First-principles data

Cs₂ReCl₆ (Fm-3m); r²SCAN; mean atomic volume 30.9 Å3/atom; vs observed: volume 29.96 Å³/atom (diffraction)
CrSn₉O₂₀ (C2/m); PBE+U; mean atomic volume 12.3 Å3/atom
ScZnAlO₄ (R3m), (0001) in-plane biaxial strain of -1.5%; LDA; a-axis lattice constant 3.141 Å; cell length c 25.36 Å; theoretical density 4.629 g/cc; mean nearest-neighbor separation 1.902 Å; shortest bond length from Zn to its first coordination sphere 1.923 Å; longest center-to-vertex distance in the Zn coordination polyhedron 1.945 Å
CSi7 (R3m); PBE; density of electronic states g(E) within roughly 0.2 eV on either side of the Fermi level 0.064 states/eV per atom
Cd₃SiO (Pm-3m); PBE; calculated band gap 0.00 eV
Sr₂ZrSnO₆ (I4/m); SevenNet-0 (machine-learned potential); mean atomic volume 14.1 Å3/atom
SrAl₂HfO₆ (P4/mmm), under 10 GPa; PBEsol; a-axis lattice constant 3.621 Å; cell length c 7.248 Å; theoretical density 7.270 g/cc; mean nearest-neighbor separation 1.947 Å; shortest bond length from Hf to its first coordination sphere 2.405 Å; longest center-to-vertex distance in the Hf coordination polyhedron 2.560 Å
Ca₄SbB₃O₁₀ (Cm); PBE; mean atomic volume 13.1 Å3/atom
SnHfGe2 (R3m); r²SCAN; mean atomic volume 28.6 Å3/atom
In2AlSb3 (P-3m1); PET-MAD-S 1.6 (machine-learned potential); bulk modulus B 54 GPa
TiGe (P6₃/mmc); PBEsol; mean atomic volume 20.9 Å3/atom
GaAl₂N₃ (Pm); PET-MAD-S 1.6 (machine-learned potential); mean atomic volume 10.8 Å3/atom